Calculated properties

Crystal	Space group	Case	Theory	Remark	Result	observed
Rh2SrBa3O9	P-3m1	under 6 GPa pressure	DFT-HSE06	-	largest single-site spin moment (m_max) 1.197 Bohr magnetons	-
Al6NiPtTi4	Imm2	(001) biaxial strain, ε_∥ = +1%, ε_⊥ = 0	DFT-HSE06	-	density of states N(E) averaged over approximately E_F ± 0.4 eV 0.469 states/eV per atom; energy difference ΔE with respect to the unstrained lattice 2.967 meV per atom; mean in-plane stress (negative in compression) 3.016 GPa	-
NiCo2Fe	P4/mmm	-	MACE-MPA-0 (machine-learned potential)	-	formation energy per atom -0.01 eV atom⁻¹	-
NiBr2	Pa-3	-	DFT (LDA)	not the ground state; doubtful	density of states N(E) averaged over approximately E_F ± 0.4 eV 0.849 states/eV per atom; G_H 29.91 GPa; VRH-averaged elastic modulus E 81.27 GPa; C11 136.2 GPa; C12 75.35 GPa; C44 29.59 GPa	-
SnPbO3	C2/m	(001) biaxial strain, ε = +0.75%	rev-vdW-DF2	doubtful: the k-points may have missed a band edge, or a crossing of bands	calculated VBM–CBM gap 1.87 eV	unstrained SnPbO3 (Fd-3m): band gap 2.8 eV (powder, UV-vis diffuse reflectance)
PbSr5S6	P-31m	-	DFT-PBEsol	-	C13 28.73 GPa; C33 114.1 GPa; C44 32.98 GPa; Poisson's ratio (Hill) 0.262; longitudinal wave speed c_L in a polycrystal 4.629 km/s; shear sound speed (polycrystalline) 2.630 km/s	-
GeIn2Te4	I-4m2	-	DFT-r2SCAN	-	formation energy per atom -0.17 eV atom⁻¹	-
CrTiHf2N4	Pmm2	-	DFT-PBEsol	-	longest N bond length in the first coordination shell 2.250 Å	-
Cu5Ni	Cmmm	-	vdW-DF2	-	atomic volume 12.9 A^3/atom	-
MnY2S4	Fd-3m	uniaxially strained by +3% along [001]	DFT-HSE06	-	calculated VBM–CBM gap 1.94 eV	-
CoCl3	C2/m	-	rev-vdW-DF2	-	median optical excitation energy 3.130 eV	-
C4H10	P2_1/c	(001) biaxial strain, ε = -1.2%	HSE06+D3	doubtful: two programs disagree under rVV10	effective mass of electrons 2.19 m_e	-
Ba2N	R-3m	-	DFT-r2SCAN	doubtful: it includes the strain energy of another functional's geometry	formation energy per atom -0.59 eV atom⁻¹	-
AlGa3Au2Ca2	Cm	uniaxially strained by +1.2% along [100]	DFT-PBEsol	-	density of states N(E) averaged over approximately E_F ± 0.2 eV 0.303 states/eV per atom; energy difference ΔE with respect to the unstrained lattice 0.902 meV per atom; longitudinal stress in uniaxial tension (+) or compression (−) 1.395 GPa	-
Sr5Cd	P4/mmm	-	DFT-PBEsol	-	atomic volume 44.9 A^3/atom	-
SnNiAuAg	P3m1	under 2.5 GPa pressure	DFT-PBEsol	-	density of states N(E) averaged over approximately E_F ± 0.2 eV 0.403 states/eV per atom; ⟨v_F⟩ 5.847 10⁵ m/s	-
Al4AuCuY6	I4/mmm	-	HSEsol	-	calculated VBM–CBM gap 0.00 eV	-
Pt2SnV2Te10	Cm	-	BEEF-vdW	-	net spin moment 0.22 Bohr magnetons per atom	-
CuIrCoTi	P4_222	with the lattice vectors of TiCoIrAl	DFT-r2SCAN	doubtful	mean NN distance 2.564 Å; mean bond length between the Cu site and its 8 nearest neighbours 2.590 Å	-
Ag3Pt2	I4/mmm	-	PBEsol+SOC	doubtful: it includes the strain energy of another functional's geometry	formation energy per atom 0.04 eV atom⁻¹	-
Sn4Ru3	R-3m	-	DFT-PBEsol	-	density 10.14 g cm⁻³; mean NN distance 2.719 Å; lattice parameter a 4.513 Å; mean bond length between the Ru site and its 8 nearest neighbours 2.762 Å	-
RuV2	P-3m1	-	SevenNet-l3i5 (machine-learned potential)	-	C44 18.37 GPa; Poisson's ratio (Hill) 0.410; longitudinal wave speed c_L in a polycrystal 5.697 km/s; shear sound speed (polycrystalline) 2.221 km/s; θ_D from the mean sound velocity 314.9 K	-
WZr4C4	I4/m	-	DFT-r2SCAN	-	density 8.053 g cm⁻³; mean NN distance 2.188 Å; lattice parameter a 7.193 Å; c-axis length 4.757 Å; mean bond length between the W site and its 4 nearest neighbours 2.178 Å	-
BaKGeO3F	P-6m2	-	DFT-r2SCAN	-	formation energy per atom -2.36 eV atom⁻¹	-